Simulation summary

NaCl-type KBr / DFT-r2SCAN / highest Γ-point phonon frequency including LO-TO splitting 163 cm⁻¹ / long-wavelength LO phonon frequency ω_LO 163 cm⁻¹; vs experimental value: zone-centre LO phonon = 166 cm⁻¹
K2O2 (Cmce) / r²SCAN0 / calculated smallest direct band-gap energy E_g,dir 5.18 eV
rock-salt KH / vdW-DF2 / E_f -0.38 eV per atom; vs experimental value: formation enthalpy = -57.9 kJ/mol (NaCl type, 298 K)
zircon-type CrYO4 / r²SCAN+U, at 300 K with vibrations / atomic volume 13.3 A^3/atom; vs experimental value: volume = 13.17 Å³/atom (diffraction)
orthorhombic potassium copper thorium sulfide (K3Cu3Th2S7) (Cmcm, #63) / r²SCAN0 / calculated electronic band gap 3.30 eV; vs experimental value: optical gap = 2.49 eV (at an unstated temperature, by optical spectroscopy)
β-NaFeO2-type InLiS2 / BEEF-vdW / E_f -0.99 eV per atom
delta-PbCsI3 (Pnma, #62) / DFT-r2SCAN / a-axis length 10.675 Å / lattice parameter b 4.851 Å / cell length c 18.028 Å; vs experimental value: a = 10.455, b = 4.801, c = 17.773 Å (powder X-ray diffraction, on the paper's own axes)
dolomite (CaMgC2O6) / rVV10, Reuss's bound, as under hydrostatic pressure / incompressibility 92 GPa; vs experimental value: bulk modulus = 94.1 GPa (dolomite, single crystal, high-pressure single-crystal X-ray diffraction)
tetragonal zinc bromide (ZnBr2) (I4_1/acd, #142) / HSEsol / a-axis length 11.985 Å / cell length c 21.205 Å; vs experimental value: a = 11.434, c = 21.8 Å
monoclinic Ta2K3AsS11 (Cc, #9) / HSEsol / calculated electronic band gap 2.73 eV; vs experimental value: optical gap = 2.21 eV (powder, electronic absorption spectroscopy)
hausmannite (Mn3O4) / revPBE, under hydrostatic pressure / incompressibility 96 GPa; vs experimental value: bulk modulus = 137 GPa (hausmannite, powder, isothermal, K' assumed 4, diamond anvil cell XRD)
L12 Pd3Fe / revTPSS / atomic volume 14.1 A^3/atom